Q: What does r2SCAN meta-GGA give for Sc2Hf3Ge4 (space group Pnma) (remark: the magnetic order is undecided)?
A: The net magnetic moment μ is 0.1 Bohr magnetons per atom.

Q: What does r2SCAN meta-GGA give for CsTm2Cu3Se5 (space group Cmcm)?
A: The formation energy per atom is -1.3 eV atom⁻¹.

Task: estimate the HSE06 hybrid DFT result for ordered InAs0.25P0.75 (space group Amm2).
Answer: calculated Eg 1.1 eV

Task: estimate the r2SCAN meta-GGA result for Ca3Cu6Ga5 (space group Immm).
Answer: bulk elastic modulus 76 GPa

Task: estimate the DFT (PBEsol) result for BaCaAg (space group P2_1/c).
Answer: mass per unit volume 4.42 g/cm³ and electronic DOS g(EF) 0.95 per eV per atom

Task: estimate the Boltzmann equation in the hybrid HSE06 result for chalcopyrite CuAlTe2.
Answer: relative coherence contribution to the lattice thermal conductivity at 300 K (BTE, HSE06) 1.24 %, lattice thermal conductivity anisotropy κ_max/κ_min at 300 K (HSE06) 1.02, lowest principal lattice thermal conductivity κ_lat at T = 300 K with the HSE06 hybrid functional 8.34 W m⁻¹ K⁻¹, mean fractional phonon linewidth ⟨Γ/ω⟩ at T = 300 K from HSE06 1.1 % and average lattice thermal conductivity at 300 K from the Boltzmann transport equation (HSE06) 8.39 W m⁻¹ K⁻¹
When it is measured, the thermal conductivity is 0.032 W/(cm K), or 3.2 W/(m K) (chalcopyrite).

Task: estimate the Boltzmann equation in r2SCAN+rVV10 result for Ag2Te2S (space group C2/m).
Answer: mode-averaged phonon linewidth normalized by frequency at 300 K in r2SCAN with van der Waals corrections 9.6 %

Q: What does r2SCAN+rVV10 give for InAlO3 (space group P63/mmc)?
A: The mass per unit volume is 5.84 g/cm³, the E_hull (compound itself excluded from the hull) is 31 meV atom⁻¹ and the cohesive energy is 5.60 eV atom⁻¹.

Task: estimate the r2SCAN+rVV10 result for the (010) surface of YAlTe3 (space group Ama2).
Answer: surface formation energy 0.1 J m-2

Task: estimate the r2SCAN meta-GGA result for Heusler Au2HfIn.
Answer: volume per atom 19 Å³/atom
As measured, it has a volume of 17.28 Å³/atom (diffraction).

Q: What does r2SCAN's bands fitted to HSE06's (with spin-orbit coupling) give for ordered ZnTe0.5S0.5 (space group Cm)?
A: The band gap used in the calculation (HSE06 with spin-orbit coupling) is 1.94 eV.

Task: estimate the r2SCAN meta-GGA result for an YSc4O(110) slab (space group Cmcm).
Answer: work function φ 2.9 eV